According to Boltzmann equation in r2SCAN, monoclinic PdCuS2 [C2/m, no. 12] (temperature: 300) has a mean width of the phonons, as a share of their frequency, in r2SCAN at 300 K of 8.8 %.
At the DFT (r2SCAN) level, orthorhombic Co2CrB4 [Immm, no. 71] shows a density of 6.68 g/cm³, an energy above competing phases of 4 meV/atom, a cohesive energy of 5.67 eV/atom and a states at Fermi level of 0.24 per eV per atom.
At the r2SCAN+U level, monoclinic TaNaO3 [C2/m, no. 12] shows a volume of 13.9 Å³ per atom. As measured, TaNaO3 (Pnma) has a volume of 11.74 Å³/atom (diffraction).
According to Boltzmann equation in r2SCAN, Mg4VO5 [C2/m] (temperature: 300) has a mean width of the phonons, as a share of their frequency, in r2SCAN at 300 K of 0.7 % and a share of the lattice thermal conductivity that is tunnelling between modes at 300 K by the Boltzmann equation in r2SCAN of 1.90 %.
According to DFT (r2SCAN), a (211) slab of cubic Ga4Mn [Im-3m, no. 229] has a surface energy of 1.23 J/m².
According to DFT (r2SCAN), a (111) slab of monoclinic BaBF5 [P21/m, no. 11] has a surface energy of 0.29 J/m².
At the r2SCAN+rVV10 level, a (110) slab of tetragonal Hg2CuBSe4 [I-42m, no. 121] (remark: perhaps lowered by a distortion) shows a surface energy of 0.39 J/m².
At the DFT (r2SCAN) level, a (12-32) slab of rhombohedral GaPrO3 [R-3c, no. 167] shows a surface energy of 1.33 J/m².
According to DFT (r2SCAN), a (111) slab of monoclinic MoCaN3 [C2/m, no. 12] has a surface energy of 0.84 J/m².
According to hybrid DFT (HSE06), triclinic Ga2Si2O7 [P-1, no. 2] has a net magnetic moment of 0.00 μB per atom.
At the r2SCANh level, orthorhombic W2Na2O7 [Cmc21, no. 36] shows an electronic permittivity of 4.06, a lowest optical vibration at Γ of 27 cm⁻¹ and a highest vibration at Γ, with the longitudinal shift of 994 cm⁻¹.
According to r2SCAN+rVV10, a (101) slab of tetragonal SnCd2Se4 [I-4, no. 82] has a surface energy of 0.60 J/m².
According to DFT (r2SCAN), orthorhombic ordered ZnSn0.5Si0.5N2 [Pmn21, no. 31] has a volume of 11.7 Å³ per atom.
At the r2SCAN+rVV10 level, trigonal ordered MoTe0.5Se1.5 [P3m1, no. 156] shows a lattice thermal conductivity along a at 300 K by the Boltzmann equation in r2SCAN of 38.33 W/(m K), a lattice thermal conductivity along b at 300 K by the Boltzmann equation in r2SCAN of 38.33 W/(m K), a lattice thermal conductivity along c at 300 K by the Boltzmann equation in r2SCAN of 1.75 W/(m K), a free path beyond which half of the heat is carried at 300 K by the Boltzmann equation in r2SCAN of 110.1 nm, a mean lattice thermal conductivity with one isotope of each element at 300 K by the Boltzmann equation in r2SCAN of 28.23 W/(m K) and a share of the heat-carrying phonons' scattering that is by four-phonon collisions at 300 K by the Boltzmann equation in r2SCAN of 2.8 %.
At the r2SCAN+rVV10 level, rhombohedral Sn6TlAu12 [R-3, no. 148] shows a net magnetic moment of 0.00 μB per atom.
According to r2SCAN+rVV10, tetragonal CoCsP [P4/nmm, no. 129] has a largest atomic moment of 0.43 μB, a magnetisation of 0.08 T, a size of the spin polarisation at Fermi level of 44 % and a lead of parallel spins over the best other order of 7 meV per magnetic atom.
At the DFT (r2SCAN) level, a (120) slab of orthorhombic PdNiSi2 [Pmc21, no. 26] (spin-restricted) shows a surface energy of 1.53 J/m².
At the r2SCAN+U level, tetragonal Mn5Sr5O13 [P4/m, no. 83] (remark: without LO-TO splitting) shows a highest zone-center phonon frequency of 682 cm⁻¹.
According to DFT (r2SCAN), orthorhombic AlWSi [Fdd2, no. 43] has a density of 9.33 g/cm³, an energy above competing phases of 21 meV/atom, a cohesive energy of 5.64 eV/atom and a states at Fermi level of 0.42 per eV per atom.
According to DD-r2SCANH with spin-orbit coupling, CsRb2BP2 [C2/c] has a calculated band gap of 3.21 eV.
According to DFT (r2SCAN), Zr4CuZn [P4/mcc] has a shear modulus of 17 GPa and a Young's modulus of 50 GPa.
At the DFT (r2SCAN) level, URuSb2 [P4/nmm] shows a formation energy of -0.52 eV per atom.
At the Boltzmann equation in the hybrid HSE06 level, gamma-Ni2SiO4 shows a share of the lattice thermal conductivity that is tunnelling between modes at 300 K by the Boltzmann equation in HSE06 of 2.00 % and a mean width of the phonons, as a share of their frequency, at 300 K by the Boltzmann equation in HSE06 of 1.00 %.
At the DFT (r2SCAN) level, Mg4Pt2Cd [R-3m] shows a net magnetic moment of 0.00 μB per atom.